Calculated properties

## Lu1 O1 P1 Zn1 [R-3m, no. 166]
r²SCAN results
static dielectric constant: 18

## BaTa2O6 [P-31m], -3% biaxial strain in the (11-20) plane
r²SCAN results
static dielectric constant: 14
measured: BaTa2O6 (phase not stated): static permittivity 22 (film, sputtered)

## ordered Cd0.4Zn0.6S0.4Se0.6 [Imm2, no. 44], biaxial ε_∥ = +1.5%, (001) plane
GGA-PBEsol results
remark: doubtful
static dielectric constant: 11

## half-Heusler TiPtGe [F-43m]
r2SCAN+D3(BJ)-ATM results
static dielectric constant: 22

## Ag1 Al1 Br6 Rb2 [Fm-3m, no. 225]
GGA-PBEsol results
remark: doubtful
static dielectric constant: 13

## Ag2 Cu1 Rb1 Se1 Te1 [Cm, no. 8]
GGA-PBEsol results
static dielectric constant: 8

## ordered KNa0.5Li0.5ZnTe2 [C222, no. 21]
r²SCAN results
static dielectric constant: 14

## Al1 Cd1 Cu1 S3 [Cm, no. 8]
GGA-PBEsol results
remark: doubtful
static dielectric constant: 10

## vacancy-ordered double perovskite rubidium hexachlorostannate
LDA results
static dielectric constant: 7

## Al1 In1 Mg1 Te4 [I-4, no. 82]
r²SCAN results
static dielectric constant: 9

## Bi1 O5 V1 [C2/c, no. 15]
r2SCAN+D3(BJ) results
static dielectric constant: 13

## H1 Mg2 P1 [R-3m, no. 166]
GGA-PBEsol results
static dielectric constant: 12

## ordered NaInS1.5Se0.5 [C2, no. 5]
GGA-PBEsol results
static dielectric constant: 8

## 21R-silicon carbide [R3m, no. 160]
GGA-PBEsol results
static dielectric constant: 11
measured: SiC (α, P63mc): static permittivity 9.7 (298 K)

## NaCaLaBr6 [P3], -2.25% biaxial strain in the (11-20) plane
GGA-PBEsol results
static dielectric constant: 12

## chalcopyrite-type zinc silicon phosphide, at 5 GPa
GGA-PBEsol results
remark: doubtful
static dielectric constant: 12
measured: ZnSiP2 (I-42d) at ambient pressure: static permittivity 11.52 (average over crystal directions)

## Ga6 In1 P7 [R3m, no. 160]
r²SCAN results
static dielectric constant: 12

## Si3GeN4O2 [P1]
r²SCAN results
static dielectric constant: 6

## SnGe3S8 [C2]
r²SCAN results
static dielectric constant: 8

## calcium metagermanate perovskite [Pnma, no. 62], uniaxial strain ε = +1% along [001]
r²SCAN results
static dielectric constant: 19
measured: CaGeO3 (perovskite, Pnma): static permittivity 25 (approximate, decompressed high-pressure phase, infrared reflectivity)

## Ga1 Ir1 Mg1 Zr1 [F-43m, no. 216]
SG4 results
remark: doubtful
static dielectric constant: 35

## Ga1 O6 Sb1 Sr2 [I4/m, no. 87]
r²SCAN results
static dielectric constant: 17
measured: Ga1 O6 Sb1 Sr2 (tetragonal): static permittivity 12.7 (at 1 MHz)

## O6 Pt1 Sr2 Te1 [C2/m, no. 12]
GGA-PBEsol results
static dielectric constant: 13

## NaLi2BrI2 [I4/mmm], at 4 GPa
GGA-PBEsol results
static dielectric constant: 9